DFT results

formula; symmetry; case; method; remark; result; observed
niobium disulfide; -; atomically thin sheet, two layers, parallel, S over S; PBE+D3(BJ); -; "DOS near EF (about ±0.2 eV) 0.838 states/eV per atom; binding energy per unit area between the two layers 0.377 J/m^2"; -
Co2Pt2Fe3Mn; Amm2, orthorhombic; -; DFT (LDA); -; "DOS near EF (about ±0.4 eV) 1.185 states/eV per atom; spin polarization near EF -16.32 %; largest local spin magnetic moment μ_spin 3.092 Bohr magnetons"; -
Pd2GeSi; Pmn21; -; DFT-PBEsol; doubtful: it includes the strain energy of another functional's geometry; formation energy per atom -0.5 eV/atom; -
InAlN2; I-42d; -; DFT-PBE; -; "crystal density 5.409 g/cc; mean distance to the closest neighbouring atom 1.981 Å; length of lattice vector a 4.742 Å; cell length c 9.276 Å; mean nearest-neighbour (NN) distance of indium for a coordination number of 4 2.179 Å"; -
Cd3Zn3S2Se2Te2; Pm, monoclinic; 1 + 1 superlattice; DFT-PBE; -; volume per atom 27 A^3/atom; -
AlInYN3; P3m1, trigonal; -; mBJ; -; mh* (harmonic average over directions) 0.815 m0; -
WNbSeSTe2; P3m1, trigonal; 2 + 2 superlattice; PBE+D3(BJ); doubtful; DOS near EF (about ±0.4 eV) 0.467 states/eV per atom; -
Ni6MoNb; Pmm2, orthorhombic; 1 + 1 superlattice; DFT-PBE; -; DOS near EF (about ±0.4 eV) 0.767 states/eV per atom; -
ZnMgO2; P3m1, trigonal; 2 + 2 superlattice; CHGNet 0.3.0 (machine-learned potential); -; volume per atom 12 A^3/atom; -
BeSiCS; -; atomically thin sheet; PBE+D3(BJ); -; formation energy per atom 0.2 eV/atom; -
ScLuLa6; Pmm2, orthorhombic; 2 + 2 superlattice; DFT-PBEsol; -; formation energy per atom 0.1 eV/atom; -
AgCuTa2S4; P3m1, trigonal; 1 + 1 superlattice; MACE-MPA-0 (machine-learned potential); -; volume per atom 18 A^3/atom; -
CdMg2As2; P-4m2, tetragonal; -; DFT-PBE; -; DOS near EF (about ±0.4 eV) 0.150 states/eV per atom; -
ZrSSe; -; atomically thin sheet, two layers, turned 180°, S over Zr; HSEsol; -; theoretical E_gap 1.1 eV; -
GST124; -; atomically thin sheet, two layers, turned 180°, Te over Te; rev-vdW-DF2; -; "length of lattice vector a 4.239 Å; mean distance to the closest neighbouring atom 2.982 Å; height difference Δz between the highest and lowest atoms 26.19 Å; vertical separation of the two layer centers 15.06 Å"; -
MoReW2Se8; P-6m2, hexagonal; 1 + 1 superlattice; r2SCAN+rVV10; doubtful: it includes the strain energy of another functional's geometry; formation energy per atom -0.5 eV/atom; -
indium antimonide-I; -; -; DFT (r2SCAN); -; bulk modulus 42 GPa; bulk modulus 46.6 GPa (300 K, from measured elastic constants)
cesium hexabromotungstate(IV); Fm-3m, cubic; -; DFT-PBE; -; volume per atom 38 A^3/atom; volume 34.34 Å³/atom (diffraction)
Co3Mn; Pmm2, orthorhombic; -; PET-OMat-S (machine-learned potential); -; bulk modulus 144 GPa; -
Sn2Ge2Se2TeS; Pm, monoclinic; 1 + 1 superlattice; DFT (LDA); doubtful; electron effective mass 0.25 m0; -
MoSeTe; -; atomically thin sheet; DFT (LDA); doubtful; conduction band minimum below the vacuum level 4.4 eV; -
rock-salt hafnium nitride; -; -; DFT (LDA); -; formation energy per atom -2.2 eV/atom; formation enthalpy -369.2 kJ/mol, or -1.9132 eV/atom (298.15 K)
Nb5TaN6; P-62m, hexagonal; -; DFT (r2SCAN); -; formation energy per atom -1.3 eV/atom; -
InYAg2Te4; I-4, tetragonal; 1 + 1 superlattice; DFT (LDA); doubtful; electron effective mass 0.19 m0; -